Calculated properties

[DFT (PBEsol)] PtCu3 [P2/m]: density of states within about 0.2 eV of the Fermi energy = 0.406 states/eV per atom, Fermi velocity averaged over the Fermi surface = 6.127 10⁵ m/s
[DFT (LDA)] indium monotelluride, nanosheet: average in-plane Young's modulus Y2D = 45.28 N/m
[DFT (PBE)] ordered Si0.5Ge0.5 [P6_3/mmc, #194]: crystal density = 4.552 g/cm^3, average nearest-neighbor distance = 2.642 angstrom, cell length a = 3.828 angstrom, unit-cell edge length c = 5.790 angstrom, minimum nearest-neighbour distance for Si = 2.642 angstrom
[optB88-vdW] BiVO4 [Pbcn]: theoretical minimum direct band gap = 2.557 eV
[PET-MAD-S 1.6 (machine-learned potential)] ordered NaMg0.5Hg0.5 [P6_3/mmc, #194]: K0 = 21 GPa
[LAK] AgReO4 [I41/a]: theoretical minimum direct band gap = 2.225 eV
[DFT (PBEsol)] wurtzite gallium phosphide [P6_3mc, #186]: cell length a = 3.832 angstrom, unit-cell edge length c = 6.317 angstrom, crystal density = 4.163 g/cm^3, average nearest-neighbor distance = 2.351 angstrom; vs measured: GaP (P63mc): a = 3.839, c = 6.34 Å (nanostructure, powder X-ray diffraction); GaP (zincblende, F-43m): density 4138 kg/m³ (298 K)
[DFT (PBE)] SnSi7C8 [R3m]: cell length a = 3.156 angstrom, unit-cell edge length c = 62.22 angstrom, crystal density = 3.818 g/cm^3, average nearest-neighbor distance = 1.903 angstrom
[PET-MAD-S 1.6+D3(BJ) (machine-learned potential)] HfGeSi2O8 [Imm2, #44], biaxially strained by +2% in the (001) plane, cell otherwise fixed: strain-induced change in total energy = 11.29 meV atom⁻¹, mean in-plane stress σ∥ (positive = tensile) = 9.121 GPa
[DFT (PBEsol)] InBNSb [P3m1, #156] (remark: doubtful): Fermi velocity averaged over the Fermi surface = 4.076 10⁵ m/s
[rev-vdW-DF2] PbSi4C3Ge2 [R3m, #160]: enthalpy of formation = 0.13 eV/atom
[DFT (LDA)] InSbTe3 [Immm, #71], pressure: 4 GPa (remark: doubtful): density of states within about 0.2 eV of the Fermi energy = 0.339 states/eV per atom
[DFT (r2SCAN)] CsCl-type MgSc: average volume per atom = 23.3 Å3/atom
[rev-vdW-DF2] Mg2CdGeO4 [P4mm, #99]: theoretical minimum direct band gap = 1.096 eV
[SevenNet-0 (machine-learned potential)] TiSnSi2O8 [Pmmm, #47]: isotropic shear modulus μ (Hill approximation) = 105.3 GPa, polycrystalline Young's modulus (Hill) = 273.3 GPa, max. Γ phonon freq. (computed cell) = 852.4 cm-1, energy relative to the Immm ordering = 21.59 meV atom⁻¹
[DFT (PBEsol)] ordered Ba0.5Sr0.5HfO3 [Amm2, #38]: crystal density = 8.109 g/cm^3, average nearest-neighbor distance = 2.186 angstrom, cell length a = 7.842 angstrom, b-axis length = 3.221 angstrom, unit-cell edge length c = 10.99 angstrom, Hf-site bond length averaged over the 6 nearest neighbours = 2.107 angstrom
[DFT (PBE)] SnGeBi4Te8, sheet, +1.5% uniaxial strain in its plane, at right angles to a shortest lattice vector: harmonic average of the effective mass of holes over crystal directions = 0.678 mₑ, strain-induced change in total energy = 1.102 meV atom⁻¹, uniaxial membrane stress (negative in compression) = 1.051 N/m
[DFT (PBEsol)] ScCu2InO4 [C2/m], +3.6% biaxial strain in the (100) plane, other dimensions held (remark: doubtful): strain-induced change in total energy = 25.01 meV atom⁻¹
[GFN1-xTB (tight binding)] TiS2 [P-3m1], -2.4% biaxial strain in the (0001) plane (remark: doubtful: it relaxed to a cell whose proportions differ from the given one's by over 8%; without LO-TO splitting): highest phonon wavenumber at q = 0 (without LO–TO splitting) = 324 cm-1
[DFT (PBEsol)] ZnHgSSe [R3m], +1% uniaxial strain along [11-20]: average transverse strain = -0.341 %
[MEAM (force field)] CrFe2 [Fmmm, #69]: average volume per atom = 11.8 Å3/atom
[DFT (PBE)] CoZnO2 [Cm, #8]: density of states within about 0.4 eV of the Fermi energy = 0.282 states/eV per atom, highest spin magnetic moment among all atomic sites = 2.394 μB
[DFT (r2SCAN)] α-silver antimony sulfide [C2/c, #15]: electron band mass = 0.60 mₑ
[DFT (PBE)] Ca3MnAl9Si5 [P-62m, #189]: net magnetization = 0.00 μ_B/atom